LDA gives cadmium tin oxide (CdSnO2) in P4/nmm, tetragonal (at 2 GPa) a harmonic mean of the directional hole effective masses of 0.778 m_e.
PBE predicts that Mg7ZnO8 in Cmmm (-2.25% uniaxial strain along [100], other dimensions held) has a harmonic mean of the directional hole effective masses of 1.797 m_e.
MS2 gives cubic GaSb a harmonic mean of the directional hole effective masses of 0.062 m_e. In experiments on it, the hole mass is 0.28 mₑ (of the heavy holes).
LDA predicts that YScAlN3 in Imm2 (+2.4% uniaxial strain along [001]) (remark: doubtful: the gap is so narrow that the bands may be inverted) has a harmonic mean of the directional hole effective masses of 0.394 m_e.
PBEsol predicts that lutetium yttrium tantalum oxide (LuYTa2O8) in C2, monoclinic (remark: doubtful) has a harmonic mean of the directional hole effective masses of 1.840 m_e.
r2SCAN gives an isolated sheet of GaIn3Se3S (+1.5% biaxial strain in its plane) (remark: doubtful) a harmonic mean of the directional hole effective masses of 2.754 m_e.
PBEsol predicts that silver tantalum niobium oxide (Ag2TaNbO6) in R3, rhombohedral has a harmonic mean of the directional hole effective masses of 1.627 m_e.
r2SCAN predicts that beta-Si3N4 (-3% uniaxial strain along [1-100]) has a harmonic mean of the directional hole effective masses of 0.988 m_e, an elastic strain energy of 9.848 meV per atom and an axial stress under uniaxial loading (tensile positive) of -9.870 GPa.
PBE+D3(BJ) predicts that Sn3S4Se2 in P-3m1 (+0.75% biaxial strain in the (0001) plane) (remark: doubtful) has a harmonic mean of the directional hole effective masses of 0.829 m_e.
mBJ predicts that ZnMg3S2Se2 in P3m1, trigonal (on the lattice of Cd3ZnS2Se2) has a harmonic mean of the directional hole effective masses of 0.827 m_e.
PBEsol gives GeSi4C5 in R3m, rhombohedral a harmonic mean of the directional hole effective masses of 0.584 m_e.
PBEsol gives Zr5SiN8 in R-3m (at 10 GPa) (remark: doubtful) a harmonic mean of the directional hole effective masses of 0.589 m_e.
PBEsol gives SiGe in R3m, rhombohedral (-1% biaxial strain in the (11-20) plane) (remark: doubtful: the gap is so narrow that the bands may be inverted) a harmonic mean of the directional hole effective masses of 0.134 m_e.
PBE gives rutile SnO2 in P42/mnm, tetragonal (+0.8% biaxial strain in the (001) plane) a harmonic mean of the directional hole effective masses of 1.488 m_e, an elastic strain energy of 1.302 meV per atom and a mean in-plane stress (negative in compression) of 2.032 GPa.
LDA predicts that indium gallium aluminum oxide (InGa2AlO6) in Cm, monoclinic (+1% uniaxial strain along [001]) has a harmonic mean of the directional hole effective masses of 2.934 m_e.
GFN1-xTB (tight binding) predicts that Mo3WS4Se4 in Cm, monoclinic (+1.5% uniaxial strain along [001]) (remark: doubtful) has a harmonic mean of the directional hole effective masses of 2.185 m_e.
r2SCAN+rVV10 predicts that zirconium tungsten oxide (ZrWO5) in I4mm, tetragonal (remark: doubtful) has a harmonic mean of the directional hole effective masses of 1.576 m_e.
PBE+D3(BJ) gives Al2TeSe in R3m a harmonic mean of the directional hole effective masses of 0.328 m_e.
r2SCAN+D3(BJ) predicts that TaNb2VO10 in Pm (remark: doubtful) has a harmonic mean of the directional hole effective masses of 2.113 m_e.
LDA gives an isolated sheet of In2SeS (+4% uniaxial strain in its plane, at right angles to a shortest lattice vector) (remark: doubtful) a harmonic mean of the directional hole effective masses of 2.544 m_e.
SCAN gives lanthanum yttrium scandium oxide (LaYSc2O6) in Pm, monoclinic (at 4.5 GPa) a harmonic mean of the directional hole effective masses of 2.429 m_e.
rev-vdW-DF2 predicts that W4S3Se5 in P3m1, trigonal (+2.25% uniaxial strain along [0001], other dimensions held) has a harmonic mean of the directional hole effective masses of 0.980 m_e, an elastic strain energy of 1.166 meV per atom and an axial stress under uniaxial loading (tensile positive) of 0.929 GPa.
PBEsol gives Sn6Ge2SSe5Te2 in Pm, monoclinic a harmonic mean of the directional hole effective masses of 0.221 m_e.
PBEsol gives cesium aluminum oxide (Cs3AlO3) in P21/c, monoclinic (+4.5% shear strain between [100] and [010]) (remark: doubtful) a harmonic mean of the directional hole effective masses of 5.385 m_e.